Computed values

PBE+D3(BJ) run on Sn3S4Se2 [C2/m], C2/m order with 50% unlike pairs finished: calculated smallest direct gap = 0.971 eV
BLYP run on LaTiO3 [I4/mcm] (remark: doubtful: it includes the strain energy of another functional's geometry) finished: E_f = -3.35 eV per atom
PET-MAD-S 1.6 (machine-learned potential) run on MoTaSi2 [R-3m] finished: elastic stiffness c44 = 117.7 GPa, νH = 0.328, longitudinal sound velocity vl (polycrystalline) = 5.332 km s⁻¹, S-wave velocity of the polycrystalline material = 2.695 km s⁻¹, θD from the mean sound velocity = 355.8 K
DFT-PBE run on YReRu2Si2 [Cmmm], -1% uniaxial strain along [100] finished: strain-induced change in total energy = 1.416 meV per atom, axial stress under uniaxial loading (tensile positive) = -2.509 GPa
DFT-r2SCAN run on LuAl2GaO6 [R3] finished: directionally averaged hole effective mass (harmonic mean) = 2.090 m0
DFT (LDA) run on InScN2 [P3m1] finished: mean atomic volume = 14.2 A^3/atom
DFT-PBEsol run on rock-salt SrTe [Fm-3m], -2.4% biaxial strain in the (111) plane finished: static relative permittivity = 11.2
PET-MAD-S 1.6 (machine-learned potential) run on rock-salt NaF finished: mean atomic volume = 12.1 A^3/atom; vs measured: volume 12.49 Å³/atom (341 K, diffraction)
HSE06@PBE run on ordered Sn1.5Si1.5N4 [Pm] finished: calculated band gap = 2.83 eV
DFT-PBE run on CoFe2Ni [Cmmm] finished: mean atomic volume = 11.3 A^3/atom
r2SCAN+D3(BJ) run on ZrGeTe4 [Cmc2_1] finished: calculated band gap = 0.47 eV; vs measured: optical gap 0.5 eV (roughly, an indirect gap, at room temperature, from a Tauc plot, on bulk flakes)
DFT (LDA) run on CdPbS2 [Pmmn] finished: E_f = -0.67 eV per atom
DFT-PBEsol run on SnO2 [P6_222], on the lattice of TiO2 finished: softest optical mode frequency at q = 0 (negative if unstable) = -155.4 cm-1, one-third of the trace of the high-frequency dielectric tensor = 3.143; vs measured: unstrained SnO2 (rutile, P42/mnm): electronic permittivity 3.9
GFN1-xTB (tight binding) run on Ge5C3 [P-43m], +2% uniaxial strain along [001], other dimensions held finished: strain-induced change in total energy = 3.618 meV per atom, axial stress under uniaxial loading (tensile positive) = 3.761 GPa
DFT (LDA) run on ordered Sc1.5Al1.5YN4 [Cm], -1.6% biaxial strain in the (010) plane finished: calculated smallest direct gap = 1.060 eV
DFT-PBEsol run on TiNbRu4Al2 [P4/mmm] finished: softest optical mode frequency at q = 0 (negative if unstable) = 151.2 cm-1